Computed values

[r2SCAN] Pt2Ge5 (space group C2/c), (20-1) surface: surface energy γ = 0.62 J m⁻²
[r2SCAN] monoclinic Sn2O3 (tin sesquioxide) (space group P2_1/c): hydrogenic donor binding energy = 69.9 meV, orbit radius of a donor electron in the hydrogenic model = 9.8 angstrom, total (electronic + ionic) dielectric constant ε0 for screening of a point charge = 10.5
[r2SCAN] orthorhombic YRhGe2 (space group Immm), (100) face: surface energy γ = 1.50 J m⁻²
[r2SCAN] orthorhombic Fe6GaB2 (space group Immm), interstitial He: interstitial helium binding energy = -4.04 eV, partial atomic volume of a single added He atom = 8.1 Å3, net spin moment change of the simulation cell after inserting one helium atom = 0.15 μB
[the RPA on the volume (on r2SCAN's orbitals)] β1-NiZn: RPA equilibrium volume = 11.92 Å^3/atom; vs measured: volume = 12.19 Å³/atom (diffraction)
[r2SCAN+rVV10] Sc10Ga3Sb3 (space group P-62m): elongation of the Wulff shape = 1, equilibrium crystal shape (ECS) flatness = 1.23, area fraction of the dominant facet family in the Wulff shape = 37 %, area-weighted mean surface energy from the Wulff construction = 1.43 J m⁻², formation energy of a 5 nm nanoparticle = -0.580 eV atom⁻¹, particle sphericity from the Wulff construction = 0.97
[r2SCAN+rVV10] tetragonal LaBiSe (space group P4/nmm): rigidity modulus = 40 GPa, elastic modulus = 99 GPa
[r2SCAN] Nb5Si3B (space group P63/mcm), (0001) surface: surface energy γ = 2.43 J m⁻²